{"compound": "LaYAl2O6", "space_group": "I-42m, No. 121", "system": "(100) in-plane biaxial strain of +3%", "method": "PET-OMAD-S (machine-learned potential)", "cell volume per atom [Å3/atom]": 11}
{"compound": "In2PAs", "space_group": "I-42d, No. 122", "system": "+1% [001] uniaxial strain", "method": "r²SCAN+D4", "cell volume per atom [Å3/atom]": 27}
{"compound": "Co7NiSi8", "space_group": "R3", "system": "-0.75% biaxial strain in the (0001) plane", "method": "GGA-PBEsol", "cell volume per atom [Å3/atom]": 11}
{"compound": "HfNbO4", "space_group": "I4_1/a, No. 88", "method": "SevenNet-0 (machine-learned potential)", "cell volume per atom [Å3/atom]": 11}
{"compound": "GeSnSSe", "space_group": "R3m, No. 160", "method": "SevenNet-l3i5 (machine-learned potential)", "cell volume per atom [Å3/atom]": 25}
{"compound": "ScGa2AlO6", "space_group": "Cm, No. 8", "method": "GGA-PBEsol", "cell volume per atom [Å3/atom]": 11}
{"compound": "Rb2MgZnF6", "space_group": "P4/mmm", "method": "GGA-PBEsol", "cell volume per atom [Å3/atom]": 14}
{"compound": "Cs2SiF6", "space_group": "Fm-3m", "method": "GGA-PBEsol", "cell volume per atom [Å3/atom]": 19, "measured": "volume = 19.52 Å³/atom (diffraction)"}
{"compound": "HgZnSe2", "space_group": "P3m1, No. 156", "method": "GGA-PBE", "cell volume per atom [Å3/atom]": 27}
{"compound": "TiNb2N3", "space_group": "P-3m1, No. 164", "method": "GGA-PBEsol", "cell volume per atom [Å3/atom]": 10}
{"compound": "NaLaZr2O6", "space_group": "I-42m, No. 121", "method": "GGA-PBEsol", "cell volume per atom [Å3/atom]": 13}
{"compound": "Na5SbF2", "space_group": "P4/mmm", "system": "at 12 GPa", "method": "DFT-LDA", "cell volume per atom [Å3/atom]": 16}